DFT results

Q: What does r²SCAN+rVV10 give for Cr2SbTe (space group P-6m2) (+1.2% biaxial strain in the (0001) plane)?
A: The net magnetic moment is 1.8 μB per atom.

Q: What does PBE give for Ta2Nb2CN3 (space group P-6m2)?
A: The formation energy is -0.8 eV per atom.

Q: What does PET-OMat-S (machine-learned potential) give for YSc4GaN6 (space group Cm) (+1% biaxial strain in the (100) plane)?
A: The volume is 12 Å³ per atom.

Q: What does PBE give for Li2SnMoO6 (space group R-3)?
A: The hole mass (harmonic mean over directions) is 1.773 m_e.

In experiments on Se (P3221), the volume is 27.10 Å³/atom (diffraction).
Task: estimate the PBE+D3 result for trigonal Se (space group P3221).
Answer: volume 26 Å³ per atom

Task: estimate the r2SCAN result for CoPt2RuSi4 (space group Pm) (at 4.5 GPa).
Answer: net magnetic moment 0.0 μB per atom

Task: estimate the PBE0 result for LaBi2FeO6 (space group R3) (at 20 GPa).
Answer: net magnetic moment 0.5 μB per atom

Task: estimate the r2SCAN result for Cs2AuAlI6 (space group P4/mmm) (remark: doubtful).
Answer: density of states within about 0.2 eV of the Fermi level 0.086 states/eV per atom